First-principles data

| Compound | Symmetry | Case | Theory | Remark | Result | experiment |
|---|---|---|---|---|---|---|
| Co4PdNi | Amm2 | - | DFT-PBEsol | - | polycrystalline longitudinal sound velocity 6.053 km s⁻¹; v<sub>t</sub> (polycrystal) 3.178 km s⁻¹; Debye temperature from elastic constants 473.0 K | - |
| InSeO3F | P-1 | (001) surface, 13.1 Å film | vdW-DF3-opt1 | - | computed lowest direct band-gap energy E<sub>dir</sub> 3.542 eV | - |
| Zr-Pt-Ga compound ZrPtGa<sub>2</sub> | Pnma | (001) surface, 14.8 Å film | DFT-HSE06 | - | electronic density of states near the Fermi level (within about 0.2 eV) 0.365 states/eV per atom | - |
| Y-Co-Al compound YCoAl<sub>2</sub> | Cmcm | (001) surface, 14.0 Å film | SOGGA | - | electronic density of states near the Fermi level (within about 0.2 eV) 0.689 states/eV per atom | - |
| Mg<sub>2</sub>AuGaSe<sub>4</sub> (magnesium gold gallium selenide) | I-42m | (100) surface, 14.8 Å film | DFT-r2SCAN | - | computed lowest direct band-gap energy E<sub>dir</sub> 1.659 eV | - |
| Ca-Pt-Au compound Ca<sub>4</sub>PtAu | P4/mmm | - | PET-OMat-S (machine-learned potential) | - | elastic tensor component C<sub>44</sub> 9.89 GPa; ν (Hill average) 0.325; polycrystalline longitudinal sound velocity 3.441 km s⁻¹; v<sub>t</sub> (polycrystal) 1.751 km s⁻¹; Debye temperature from elastic constants 187.9 K | - |
| BaCdS<sub>2</sub> (barium cadmium sulfide) | Pnma | - | DFT-PBEsol | - | lattice parameter a 7.171 angstrom; cell parameter along the b axis 4.156 angstrom; lattice parameter c 13.77 angstrom | a = 7.278, b = 4.167, c = 13.919 Å (diffraction, on the paper's own axes) |
| V-Au-Cu compound VAu<sub>7</sub>Cu<sub>8</sub> | Fmmm | close pair | DFT-r2SCAN | doubtful | binding energy E<sub>b</sub> of the defect pair (negative for attraction) 0.595 eV | - |
| indium diiodide(001) slab | Pnna | 5.5 Å film | DFT-r2SCAN | - | γ<sub>surf</sub> 0.04 J/m2 | - |
| Cu<sub>2</sub>HgSnS<sub>4</sub> (copper mercury tin sulfide) | Fmm2 | - | DFT-PBEsol | - | cell volume per atom 20.9 Å^3/atom | - |
| V-Cr-Al compound VCr<sub>4</sub>Al | F-43m | neutral Va<sub>V</sub> defect, 24-atom cell | HSE12s | - | electronic density of states near the Fermi level (within about 0.4 eV) 0.543 states/eV per atom | - |
| AuSnSb<sub>2</sub> (gold tin antimonide) | I-42d | - | PET-MAD-S 1.6 (machine-learned potential) | - | elastic tensor component C<sub>44</sub> 17.08 GPa; ν (Hill average) 0.404 | - |
| TiNiSi | P-62m | Ga substituting for Si (next to 3 Ni and 6 Ti), 1 in 9 | r2SCAN+SOC | - | electronic density of states near the Fermi level (within about 0.4 eV) 0.625 states/eV per atom | - |
| CdSnZn<sub>2</sub>Te<sub>4</sub> (cadmium tin zinc telluride) | C2/m | (100) surface, 13.7 Å film | DFT-PBEsol | - | vacuum work function 4.50 eV | - |
| Sc-Ru-Ni compound Sc<sub>2</sub>RuNi | P4/mmm | - | PET-OMat-S (machine-learned potential) | - | G<sub>VRH</sub> 51.87 GPa; E<sub>Hill</sub> 135.7 GPa; elastic tensor component C<sub>11</sub> 210.7 GPa; elastic tensor component C<sub>12</sub> 74.01 GPa; elastic tensor component C<sub>13</sub> 75.16 GPa; elastic tensor component C<sub>33</sub> 193.5 GPa | - |
| Sc-Rh-Al-Sn compound Sc<sub>3</sub>RhAl<sub>3</sub>Sn<sub>2</sub> | P-62m | (10-10) surface, 12.0 Å film | r2SCAN+D3(BJ)+SOC | - | vacuum work function 3.72 eV | - |
| ZnCd<sub>3</sub>Hg<sub>2</sub>O<sub>6</sub> (zinc cadmium mercury oxide) | Cm | - | DFT-r2SCAN | - | highest Γ-point phonon frequency of the simulation cell 662.2 cm^-1 | - |
| ordered Sn<sub>0.2</sub>Ge<sub>0.8</sub> | Cm | neutral v<sub>Ge</sub> defect (site 6 of 8), 30-atom cell | DFT-r2SCAN | - | mean outward NN displacement Δr around the defect -0.439 angstrom; maximum change in position of a host atom 1.393 angstrom | - |
| Ir-Cu compound Ir<sub>2</sub>Cu<sub>3</sub> | R-3m | (10-11) surface, 6.9 Å film | DFT-HSE06 | - | electronic density of states near the Fermi level (within about 0.2 eV) 0.424 states/eV per atom | - |
| Ag-Zn compound AgZn<sub>4</sub> | I4/mmm | - | PET-OMat-S (machine-learned potential) | - | compression modulus 69 GPa | - |
| Ca5As4P4 | C2/m | neutral As vacancy, 26-atom cell, from the pure elements | PET-OMat-S+D3(BJ) (machine-learned potential) | - | formation enthalpy 1.45 eV | - |
| In-Bi compound In<sub>5</sub>Bi | R32 | (10-10) surface, 6.6 Å film | DFT-PBEsol | doubtful: the cells may differ in a second way, such as a distortion that only some of them made, so their differences needn't come from the stated change | γ<sub>surf</sub> 0.42 J/m2 | - |
| Mg-Ga-Sn compound Mg<sub>4</sub>GaSn | P4/mmm | - | SevenNet-l3i5 (machine-learned potential) | without LO-TO splitting | ω<sub>max</sub>(Γ) 216 cm^-1 | - |
| Hf-Sn compound Hf<sub>2</sub>Sn | - | (001) slab, about 14 Å thick | DFT-PBEsol | - | vacuum work function 3.96 eV | - |
| Mg-Pt-Al compound MgPt<sub>9</sub>Al<sub>2</sub> | P4/mmm | Cd<sub>Al</sub> defect, 1 in 8 | DFT-r2SCAN | - | electronic density of states near the Fermi level (within about 0.4 eV) 0.640 states/eV per atom | - |
| In<sub>5</sub>Ga<sub>2</sub>As<sub>2</sub>Sb<sub>5</sub> | Cm | Ge<sub>In</sub> defect (site 3 of 5), 1 in 15 | DFT-r2SCAN | - | lattice parameter a 7.723 angstrom; cell parameter along the b axis 4.457 angstrom; lattice parameter c 25.65 angstrom; avg. dopant–NN distance (4 neighbors) 2.699 angstrom; change in cell volume per atom -0.338 % | - |
| ScBiSb<sub>2</sub>Se<sub>6</sub> | Cm | - | rVV10 | - | lowest optical-branch frequency at the BZ center (negative for an imaginary mode) 43.69 cm^-1 | - |
| Pd-Zn-In compound Pd<sub>8</sub>ZnIn<sub>2</sub> | C2/m | (110) surface, 11.7 Å film | DFT-r2SCAN | - | γ<sub>surf</sub> 1.56 J/m2 | - |
| Ir-Cu-Zn compound Ir<sub>2</sub>CuZn<sub>3</sub> | P2/m | - | DFT (LDA) | - | electronic density of states near the Fermi level (within about 0.4 eV) 0.276 states/eV per atom | - |
| Ta-Nb-Co compound TaNbCo | Fmmm | - | DFT-PBEsol | - | lowest optical-branch frequency at the BZ center (negative for an imaginary mode) 111.3 cm^-1 | - |
| TiIrAu | C2/m | (100) surface, 4.4 Å film | DFT-r2SCAN | - | mean nearest-neighbor separation 2.530 angstrom; z<sub>max</sub> − z<sub>min</sub> of the slab's atomic positions 3.074 angstrom; min. internuclear distance 2.431 angstrom | - |
| WTiO<sub>4</sub> (tungsten titanium oxide) | I4<sub>1</sub>md | - | DFT-HSE06 | - | electronic density of states near the Fermi level (within about 0.4 eV) 0.386 states/eV per atom | - |